Computed values

Calculations on Cs₂SrF₄ (I4/mmm) with vdW-DF yield an average volume per atom of 25.3 A^3/atom.
Calculations on WTiSn₂Te₈ (C2/m) with PET-OMAD-S (machine-learned potential) yield an average volume per atom of 30.4 A^3/atom.
Calculations on Cs₂Cu₂Cd₂Se₃S (Cm) (under uniaxial strain of +2.25% in the [100] direction) with DFT-PBEsol yield an average volume per atom of 28.1 A^3/atom.
With PET-OMat-S (machine-learned potential), we obtain for HgIn4P4Se (R3m) an average volume per atom of 27.2 A^3/atom.
With DFT-r2SCAN, we obtain for beta-Y₂NCl₃ (under uniaxial strain of -1.2% in the [010] direction) an average volume per atom of 22.8 A^3/atom. In the lab, unstrained Y2NCl3 (C2/m) shows a volume of 21.86 Å³/atom (diffraction).
With DFT-PBEsol, we obtain for KCd₂BO₃F₂ (R32) an average volume per atom of 19.7 A^3/atom.
With DFT-PBEsol, we obtain for Fe₃Ni₅ (Cmmm) an average volume per atom of 10.7 A^3/atom.
With DFT-r2SCAN, we obtain for ScNiGa (P-62m) an average volume per atom of 15.4 A^3/atom.
Calculations on Ta₃Pt₅ (Cmmm) with DFT-PBEsol yield an average volume per atom of 15.7 A^3/atom.
Calculations on NaLi₂Rh₃S₆ (R-3) with DFT-r2SCAN yield an average volume per atom of 16.5 A^3/atom.
Calculations on AgPtCu₂ (P2/c) (biaxially strained by -1% in the (001) plane) with DFT-PBEsol yield an average volume per atom of 13.6 A^3/atom.
With PET-OMat-S (machine-learned potential), we obtain for MnFe₂CoNi (Fmm2) (under uniaxial strain of +2% in the [010] direction) an average volume per atom of 11.2 A^3/atom.
Calculations on TaS2 (R-3m) (at 4 GPa) with vdW-DF-cx yield an average volume per atom of 17.9 A^3/atom. In the lab, TaS2 (Fmm2) at ambient pressure shows a volume of 35.06 Å³/atom (diffraction).
Calculations on high-temperature tetragonal La₂NiO₄ with HISS yield an average volume per atom of 13.3 A^3/atom. In the lab, La2NiO4 (I4/mmm) shows a volume of 13.52 Å³/atom (diffraction).
Calculations on TaNbAu₆Zn₄ (P4/mmm) (at p = 15 GPa) with PET-OMat-S (machine-learned potential) yield an average volume per atom of 15.2 A^3/atom.
With DFT-r2SCAN, we obtain for Sn2Ge5Se7 (R-3m) (+1.5% biaxial strain in the (0001) plane) an average volume per atom of 24.0 A^3/atom.
With r2SCAN+SOC, we obtain for CaPdSb (P6₃/mmc) an average volume per atom of 24.5 A^3/atom.
With DFT-r2SCAN, we obtain for ordered Fe₂Ga₀.₅Al₂.₅ (P4/mmm) (ferromagnetic (110) planes stacked antiferromagnetically) an average volume per atom of 12.9 A^3/atom.
Calculations on Rb₂Al₂Se₃S (Pm) with DFT (LDA) yield an average volume per atom of 31.1 A^3/atom.
Calculations on Sb₂AlPAs₂ (P3m1) (at p = 3 GPa) with PET-OMat-S (machine-learned potential) yield an average volume per atom of 27.8 A^3/atom.
Calculations on Ag3SeO3F3 (R3) with SevenNet-0 (machine-learned potential) yield an average volume per atom of 15.0 A^3/atom.
Calculations on A15 Zr3Au (Pm-3n) with DFT-PBEsol yield an average volume per atom of 20.2 A^3/atom. When it is measured, the volume is 20.64 Å³/atom (diffraction).
Calculations on Hf₄N₃ (C2/m) with DFT-r2SCAN yield an average volume per atom of 13.2 A^3/atom.
With DFT-r2SCAN, we obtain for Hf₃Ni₄Zn₂ (C2/m) an average volume per atom of 14.8 A^3/atom.
With MACE-MPA-0+D3(BJ) (machine-learned potential), we obtain for POCl₃ (Pmn2₁) (remark: doubtful: it relaxed to a cell whose proportions differ from the given one's by over 8%) an average volume per atom of 28.3 A^3/atom.
Calculations on Hf₂Sn₃S₂Se₈ (P3m1) with r2SCAN+D3(BJ) yield an average volume per atom of 25.2 A^3/atom.
With MACE-MPA-0+D3(BJ) (machine-learned potential), we obtain for Zr₂SOH₂Br₂ (Pm) an average volume per atom of 16.9 A^3/atom.
Calculations on In4NSb3 (P3m1) with DFT-r2SCAN yield an average volume per atom of 30.0 A^3/atom.
With DFT-PBEsol, we obtain for ordered BaSn₁.₅Ge₀.₅ (Imm2) an average volume per atom of 32.7 A^3/atom.
With MACE-MPA-0 (machine-learned potential), we obtain for Ta2Ag9Ni (I4/mmm) (I4/mmm order with 67% unlike pairs) an average volume per atom of 17.5 A^3/atom.
With PET-OMAD-S (machine-learned potential), we obtain for KRhSe₂ (R-3m) (under uniaxial strain of +1% in the [0001] direction) an average volume per atom of 22.2 A^3/atom.
With PET-OMAD-S (machine-learned potential), we obtain for AlB2-type MoB₂ (under uniaxial strain of -1% in the [1-100] direction) an average volume per atom of 8.6 A^3/atom. Experimentally, unstrained MoB2 (P6/mmm) has a volume of 8.14 Å³/atom (diffraction).